DFT results

Within DFT (r2SCAN), monoclinic Be2PO3N (0 0 1) (P21/m) is found to have an ionization potential (IP) of 6.89 eV.
Within DFT (r2SCAN), monoclinic LaBiO4 (C2/c) is found to have a r2SCAN-BTE κl ∥ a at 300 K of 5.42 W/m-K, a κ_lat,b (300 K, BTE, r2SCAN) of 3.72 W/m-K, a phonon thermal conductivity along the c axis at 300 K from r2SCAN Boltzmann transport calculations of 4.80 W/m-K, a MFP below which phonons contribute 50% of κ_lat at 300 K (r²SCAN, BTE) of 28.8 nm, an isotopically pure average lattice thermal conductivity at 300 K (r2SCAN, BTE) of 4.38 W/m-K and a Γ_4ph/Γ_total of heat-carrying phonons at 300 K (r2SCAN, BTE) of 5.0 %.
B6As (R-3m) was studied in r2SCAN+rVV10, where its bulk modulus equals 193 GPa. As measured, it has a bulk modulus of 150 GPa (powder, 300 K, synchrotron X-ray diffraction in a diamond anvil cell).
Within DFT (r2SCAN), MoHS (R3m) is found to have a bulk modulus of 45 GPa.